## Y5Ni2Bi in Fmmm, neutral vacant bismuth site, 32-atom simulation cell
r2SCAN results
average outward movement of the atoms coordinating the defect site: -0.002 Å
maximum displacement of a host atom from its unrelaxed position: 0.073 Å

## Mg6PtAg2 in P-3m1, (10-11) surface, 14.7 Å film
PBEsol results
surface energy: 0.9 J m⁻²

## ordered Mo0.5W0.5STe in P-6m2, chromium-for-molybdenum substitution, 1 out of 4
SevenNet-l3i5 (machine-learned potential) results
remark: doubtful: it includes the strain energy of another functional's geometry
substitution energy E_sub: 0.6 eV

## skippenite (Bi2Se2Te) in R-3m, Li substituting for Bi, 1 in 14
r2SCAN+D3(BJ) results
cell length a: 4.199 Å
unit-cell parameter c: 29.65 Å
average bond length at the dopant site (6 nearest neighbors): 3.002 Å
relative variation of the volume per atom: -2.634 %

## SrMgZnF6 in P312
BEEF-vdW results
computed band-gap energy: 5.6 eV

## SrCaMgPAs in Cmc21, neutral vacant arsenic site, 60-atom cell, μ_i = μ_i(pure element)
PBEsol results
E_form: 3.8 eV

## TaMo8 in I4/mmm, (1 1 0) surface, 6.7 Å thick film
PBEsol results
DOS within ~0.2 eV of E_F: 0.974 states/eV per atom

## Sc4Ru2NiGa in R-3m, Ti substituting for Sc (next to 3 Ga, 1 Ni, 4 Ru and 6 Sc), 1 in 16
r2SCAN results
cell length a: 4.532 Å
unit-cell parameter c: 22.28 Å
average bond length at the dopant site (14 nearest neighbors): 2.934 Å
relative variation of the volume per atom: -0.847 %

## EuMoO4Cl in C2/m, neutral vacant oxygen site (site 3 of 3), 28-atom simulation cell
PBEsol results
total magnetic moment per cell: 26 Bohr magnetons
largest single-site spin moment (m_max): 6.339 Bohr magnetons

## ordered InP0.4As0.6 in I-4m2, (1 0 0) surface, 8.5 Å thick film
MVS results
computed smallest valence-to-conduction band gap at the same k-point: 2.017 eV
experiment: InP0.4As0.6 (alloy, F-43m): band gap = 0.79 eV (film, 77 K, photoluminescence)

## Co3Zn in P-6m2
PBEsol+DMFT results
largest paramagnetic-state d-shell local moment at long times: 0.733 Bohr magnetons
max. d-shell μ_inst: 1.616 Bohr magnetons
quasi-particle mass in units of the bare band mass: 2.214

## thallium metaphosphate in P21/c
PBEsol results
mean atomic volume: 16 A^3/atom

## InGa3ScAlN6 in R3
r2SCAN results
cell length a: 5.721 Å
unit-cell parameter c: 15.68 Å

## 2H-YCuO2 in P63/mmc, (11-20) surface, 3.5 Å thick film
HISS results
computed smallest valence-to-conduction band gap at the same k-point: 4.367 eV

## MgNiSn2 in Cmmm
r2SCAN+rVV10 results
remark: doubtful: it includes the strain energy of another functional's geometry
E_form: -0.1 eV atom⁻¹

## Mg2InBi in P4/mmm, Sb substituting for Bi, 1 in 8
LDA results
DOS within ~0.4 eV of E_F: 0.397 states/eV per atom

## SrCa2N2 in P-3m1, (11-20) surface, 5.9 Å film
mBEEF results
EA: 2.4 eV

## Rb2KMnF6 in I4/m, neutral vacant fluorine site (6-fold site), 30-atom simulation cell
r2SCAN+rVV10 results
total magnetic moment per cell: 13 Bohr magnetons
largest single-site spin moment (m_max): 3.969 Bohr magnetons

## ordered W0.75Mo0.25GeSi in P4mm, neutral vacant germanium site (next to 1 Mo, 5 Si and 4 W), 48-atom simulation cell
r2SCAN results
DOS within ~0.4 eV of E_F: 0.253 states/eV per atom

## BaSrPBr in R3m
r2SCAN results
cell length a: 4.578 Å
unit-cell parameter c: 22.95 Å

## CaNiO3 in R-3c, (11-20) surface, 8.0 Å thick film
BEEF-vdW results
DOS within ~0.2 eV of E_F: 0.803 states/eV per atom

## Ga5Ge in Cmmm, (0 1 0) surface, 6.0 Å thick film
LDA results
remark: doubtful: it includes the strain energy of another functional's geometry
surface energy: 0.8 J m⁻²

## Ge6SnSe8 in R-3, sheet, 1 layer
LDA results
EA: 4.9 eV

## wolframite-type scandium tantalate, rhenium-for-tantalum substitution, 1 out of 4
r2SCAN+D3(BJ)-ATM results
total magnetic moment per cell: 2 Bohr magnetons

## ordered In0.875Ga0.125Se0.625S0.375 in Pm, free-standing 2D crystal, number of layers: 1
HISS results
m_e*: 0.22 m0

## HgInPSe in R3m, (11-20) surface, 6.3 Å film
HSE06 results
EA: 4.1 eV

## Ti6ZnAs2 in P-62m
LDA results
DOS within ~0.2 eV of E_F: 0.746 states/eV per atom

## copper molybdate-III, hydrogen-for-oxygen substitution (next to 1 Mo), 1 out of 16
PBEsol results
remark: not the ground state; doubtful: two programs disagree under PBEsol
DOS within ~0.4 eV of E_F: 0.253 states/eV per atom
spin polarisation in the vicinity of the Fermi level: -43.19 %
total magnetic moment per cell: 2.931 Bohr magnetons
largest single-site spin moment (m_max): 0.508 Bohr magnetons

## CaMg2PBi in P3m1, neutral magnesium antisite on the calcium site, 45-atom cell, μ_i = μ_i(pure element)
r2SCAN+SOC results
remark: doubtful: it includes the strain energy of another functional's geometry
E_form: 2.0 eV

## SnPt2Se6 in P-31m
rev-vdW-DF2 results
E_form: -0.4 eV atom⁻¹

## Mg3La3IrPd2 in P-62m
vdW-DF-C09 results
remark: doubtful: it includes the strain energy of another functional's geometry
E_form: -0.6 eV atom⁻¹

## Ca2Ag in Pnma
r2SCAN+SOC results
remark: doubtful: it includes the strain energy of another functional's geometry
E_form: -0.2 eV atom⁻¹